First-principles data

1. CoMgCaH5 (space group P4/nmm, No. 129): r2SCAN meta-GGA net spin moment 0.00 μB/atom
2. VOI2 (space group Imm2, No. 44): r2SCAN+U+rVV10 density 5.22 g/cm^3
3. CdEu4S5 (space group I4/m, No. 87): DFT (PBE) net spin moment 2.74 μB/atom
4. Bi4Hg3MgSr2 (space group P3m1, No. 156): r2SCAN+rVV10 density 8.45 g/cm^3, energy relative to competing phases 88 meV per atom, cohesive energy (E_coh) 2.24 eV atom⁻¹, density of states at the Fermi energy 0.09 per eV per atom
5. InRbSe2 (space group I4/mcm, No. 140): HSEsol calculated energy gap 2.66 eV
6. TlZr3 (space group Pm-3m, No. 221): r2SCAN meta-GGA net spin moment 0.00 μB/atom
7. KMn5O10 (space group C2/m): r2SCAN+U ΔH_f -1.90 eV atom⁻¹
8. Cu3Tl2O4 (space group Cmmm, No. 65): r2SCAN+rVV10 maximum atomic magnetic moment μ_max 0.52 μ_B, saturation magnetic polarisation J_s 0.00 T, Fermi-level spin polarization magnitude 0.0 %, energy gain of the FM state over the most stable alternative spin configuration -51.2 meV per magnetic atom
9. Ca2SiB2O7 (space group C2/c, No. 15): G0W0 with the Bethe-Salpeter equation (from r2SCAN) lowest G₀W₀-BSE excitation energy at Q = 0 7.40 eV, calculated E_b of the optical-gap exciton 1.03 eV
10. RuLaBa2O6 (space group R-3, No. 148): HSE06 hybrid DFT volume 15.5 Å^3/atom; vs measured: RuLaBa2O6 (P-1): volume 15.59 Å³/atom (diffraction)
11. θ-CuAl2 (space group I4/mcm): DFT (PBE) net spin moment 0.00 μB/atom
12. RhCo4NbHf2B2 (space group P4/mbm, No. 127): r2SCAN meta-GGA density 10.77 g/cm^3, cohesive energy (E_coh) 6.05 eV atom⁻¹, density of states at the Fermi energy 0.498 per eV per atom
13. Y2MnCo3 (space group Pmna): r2SCAN meta-GGA ΔH_f -0.10 eV atom⁻¹
14. V2RbHS2 (space group P4/mmm, No. 123): HSE06 hybrid DFT ΔH_f -1.28 eV atom⁻¹
15. Sn3La (space group P63/mmc, No. 194): DFT (PBE) density 7.26 g/cm^3, energy relative to competing phases 54 meV per atom, cohesive energy (E_coh) 3.95 eV atom⁻¹, density of states at the Fermi energy 0.74 per eV per atom
16. MnIrAs (space group Pnma): r2SCAN meta-GGA ΔH_f -0.33 eV atom⁻¹
17. CoMgSr3O6 (space group R-3c, No. 167): r2SCAN+U (remark: the magnetic order is undecided) net spin moment 0.45 μB/atom
18. AgCr3O8 (space group C2/m): r2SCAN+U calculated E_g^dir 1.40 eV
19. BeLiAs (space group R3m, No. 160): HSE06 hybrid DFT calculated E_g^dir 2.60 eV
20. Mn2Ta (space group Fd-3m, No. 227): DFT (PBE) ΔH_f -0.19 eV atom⁻¹; vs measured: Mn2Ta (P63/mmc): formation enthalpy -43 kJ/mol, or -0.15 eV per atom (give or take 0.026, by direct synthesis calorimetry)
21. FeNiP (space group F-43m), no spin: r2SCAN meta-GGA volume 11.4 Å^3/atom
22. FeLa2LiO6 (space group R-3, No. 148): HSE06 hybrid DFT maximum atomic magnetic moment μ_max 2.61 μ_B, saturation magnetic polarisation J_s 0.00 T, energy gain of the FM state over the most stable alternative spin configuration -9 meV per magnetic atom
23. FeCaSrLiN2 (space group P42/m, No. 84): r2SCAN meta-GGA density 3.58 g/cm^3, energy relative to competing phases 9 meV per atom, cohesive energy (E_coh) 3.98 eV atom⁻¹
24. Mn2Pr2O3Se2 (space group I4/mmm, No. 139): r2SCAN meta-GGA (remark: 4f moments left out) net spin moment 0.00 μB/atom
25. CsCrS2 (space group R-3m): DFT (PBE) density 4.44 g/cm^3, energy relative to competing phases 42 meV per atom, cohesive energy (E_coh) 3.59 eV atom⁻¹
26. Zn2Hg3Te5 (space group Imm2, No. 44): HSE06 hybrid DFT calculated E_g^dir 0.73 eV
27. W2Cs3Br9 (space group R3m, No. 160): r2SCAN+rVV10 ΔH_f -1.22 eV atom⁻¹
28. CdNa2O2 (space group Cc, No. 9): r2SCAN meta-GGA net spin moment 0.00 μB/atom
29. SnThLa2S3 (space group Cc, No. 9): r2SCAN+rVV10 ΔH_f -1.90 eV atom⁻¹
30. ZrCuNaTe3 (space group Pnma, No. 62): r2SCAN+rVV10 volume 26.9 Å^3/atom
31. half-Heusler PtTbSb: DFT (PBE) ΔH_f -1.21 eV atom⁻¹
32. Ni2NbB2 (space group C2/m, No. 12): DFT (PBE) density 7.63 g/cm^3, energy relative to competing phases 119 meV per atom, cohesive energy (E_coh) 6.23 eV atom⁻¹, density of states at the Fermi energy 0.70 per eV per atom